First-principles data

We ran DFT-r2SCAN on TaNb3B4O16 (P-4m2) and found that its atomic volume is 8.9 Å3/atom.
We ran DFT-r2SCAN on CaN₈ (P4/mmm) and found that its atomic volume is 22.6 Å3/atom.
When Ba₃AsBr₃ (P2/m) is calculated with r²SCAN+rVV10, the atomic volume is 37.7 Å3/atom.
When BaZn₈S₉ (P4̄m2) is calculated with DFT-r2SCAN, the atomic volume is 20.4 Å3/atom.
We ran r²SCAN+rVV10 on rock-salt LaAs (Fm-3m) and found that its atomic volume is 29.4 Å3/atom. Experimentally, it has a volume of 28.72 Å³/atom (diffraction).
When ScCuSi (Pnma) is calculated with DFT-PBE, the atomic volume is 15.8 Å3/atom.
When perovskite Sc₃AlN is calculated with r²SCAN+rVV10, the atomic volume is 17.0 Å3/atom.
When LuInGa₂O₆ (Pna2₁) is calculated with DFT-r2SCAN, the atomic volume is 11.9 Å3/atom.